DFT results

## wurtzite ZnTe, ε_biax = -1.2% in the (0001) plane
r2SCAN0 results
computed smallest valence-to-conduction band gap at the same k-point: 3.285 eV
experiment: ZnTe (P63mc): band gap 2.3 eV (nanostructure, micro-photoluminescence of single nanowires at room temperature)

## LaCo2B2 [I4/mmm], at 12 GPa
optB88-vdW results
computed E_gap: 0.00 eV
experiment: LaCo2B2 (I4/mmm) at ambient pressure: band gap 0 eV (metallic, no gap)